M05-2X predicts that orthorhombic CSi$_{5}$ (space group No. 21) ((010) plane strained biaxially by +1.5%) has a computed direct band gap of 2.558 eV.
r2SCAN0 gives orthorhombic SnSi$_{4}$Ge$_{5}$ (space group No. 44) a computed direct band gap of 1.619 eV.
HSE06 gives orthorhombic Ga$_{2}$AlN$_{2}$P (space group No. 44) ((010) plane strained biaxially by +1%) a computed direct band gap of 1.276 eV and an optical transition energy (median) of 6.927 eV.
HSE06 gives Ga4TiO8 (space group C2/m) (at 6 GPa) a computed direct band gap of 4.426 eV.
DSH gives monoclinic BaZrSn$_{2}$O$_{7}$ (space group No. 5) a computed direct band gap of 5.720 eV.
CAM-B3LYP gives zinc-blende GaN (space group F-43m) (-1.6% uniaxial strain along [110]) a computed direct band gap of 6.077 eV, an E(ε) − E(0) of 3.076 meV per atom and a uniaxial stress σ (positive in tension) of -5.321 GPa. As measured, unstrained GaN (β, F-43m) has a band gap of 3.23 eV (300 K, direct).
rSCAN predicts that Sn3P4 (space group P-43m) (at 2 GPa) has a computed direct band gap of 1.099 eV.
HSE06 gives hexagonal BN ([1$\bar{1}$00] axis strained uniaxially by +1.5%) a computed direct band gap of 4.749 eV. In the lab, BN (hexagonal (layered), P63/mmc) shows a smallest direct gap of 6.42 eV (film, 300 K, photocurrent excitation spectroscopy).
r²SCAN gives Zn2SnHfO6 (space group R3) a computed direct band gap of 3.377 eV.
DD-r2SCANH predicts that tetradymite-type Bi$_{2}$Se$_{2}$Te has a computed direct band gap of 1.296 eV. Experiment gives Bi2Se2Te (alloy, R-3m) a band gap of 0.25 eV (ARPES at 10-80 K).
DD-RSH-CAM predicts that triclinic C$_{9}$H$_{7}$P$_{3}$ (space group No. 2) has a computed direct band gap of 2.747 eV.
PBEsol+D3(BJ) gives O (space group C2/m) (at 4.5 GPa) a computed direct band gap of 0.990 eV.
r2SCAN+D3(BJ) gives triclinic C$_{18}$H$_{10}$Cl$_{2}$ (space group No. 2) (P = 1 GPa) a computed direct band gap of 1.187 eV.
HSE06 predicts that MgZrF6 (space group P4/mmm) (+1.6% biaxial strain in the (001) plane) has a computed direct band gap of 2.273 eV.
LDA predicts that orthorhombic GeSiO$_{4}$ (space group No. 65) has a computed direct band gap of 3.508 eV.
HSE06 predicts that Cs2TlAlCl6 (space group Fm-3m) has a computed direct band gap of 5.246 eV and a directional harmonic mean hole mass ⟨1/m$_{h}$*⟩⁻¹ of 1.201 m_e.
PBEsol predicts that Au2CdSiS3Te (space group Cm) (remark: doubtful: the gap is so narrow that the bands may be crossed or inverted) has a computed direct band gap of 0.384 eV.
HSEsol gives orthorhombic CdPb$_{2}$ZnO$_{4}$ (space group No. 44) (P = 7.5 GPa) a computed direct band gap of 2.111 eV.
PBEsol gives orthorhombic Cd$_{3}$HgTe$_{4}$ (space group No. 42) ([110] axis strained uniaxially by -0.75%) (remark: doubtful: it relaxed to a cell whose proportions differ from the given one's by over 8%) a computed direct band gap of 0.240 eV. When Cd0.75Hg0.25Te (alloy, F-43m) is measured, the optical gap is 1.15 eV (film, electrodeposited as x = 0.72, annealed at 300 C with Hg loss, optical absorption).
mTASK gives Y3ScBi4O12 (space group Pm) a computed direct band gap of 3.917 eV.
r2SCANh gives triclinic C$_{6}$H$_{11}$NO$_{2}$ (space group No. 2) a computed direct band gap of 6.281 eV.
HSE06+D3(BJ) gives rhombohedral AsAt$_{3}$ (space group No. 148) a computed direct band gap of 2.057 eV and a directional harmonic mean hole mass ⟨1/m$_{h}$*⟩⁻¹ of 0.628 m_e.
HSE06 predicts that orthorhombic Ga$_{2}$Al$_{3}$N$_{5}$ (space group No. 44) (shear strain of +2.25% between the [001] and [100] directions) has a computed direct band gap of 4.409 eV, an E(ε) − E(0) of 3.065 meV per atom and a σ$_{shear}$ of 4.069 GPa. As measured, Ga2Al3N5 (alloy, P63mc) has a band gap of 5.0 eV (film, 10 K, band-edge photoluminescence peak).
HSE06+D3(BJ) predicts that triclinic C$_{2}$H$_{14}$F$_{4}$O$_{5}$SZr (space group No. 2) has a computed direct band gap of 6.260 eV.
DD-r2SCANH+SOC gives C3H9In (space group P42/n) (at 3 GPa) a computed direct band gap of 6.069 eV.
HSE06+D3 predicts that COSe (space group R3m) has a computed direct band gap of 5.476 eV, a G$_{VRH}$ of 2.58 GPa, a Hill Young's modulus E$_{H}$ of 6.47 GPa, a C$_{11}$ of 6.76 GPa, a C$_{12}$ of 2.57 GPa and a C$_{13}$ of 0.64 GPa.
r²SCAN predicts that trigonal CaB$_{2}$O$_{3}$F$_{2}$ (space group No. 157) has a computed direct band gap of 7.974 eV.
HSE06 predicts that trigonal Pb$_{5}$SnSe$_{6}$ (space group No. 164) ((11$\bar{2}$0) plane strained biaxially by +2%) has a computed direct band gap of 0.627 eV, an E(ε) − E(0) of 6.657 meV per atom and an avg. in-plane stress (+ = tension) of 1.815 GPa.
r2SCANh predicts that ScSiSe3 (space group R-3) has a computed direct band gap of 2.202 eV.
DD-r2SCANH predicts that AgSnCl3 (space group P1) has a computed direct band gap of 5.145 eV.
GW (G₀W₀@r2SCAN) predicts that tetragonal K$_{2}$TaSBr$_{5}$ (space group No. 107) has a computed direct band gap of 3.812 eV.
LC-ωPBE gives BaScO6I (space group P312) a computed direct band gap of 9.743 eV.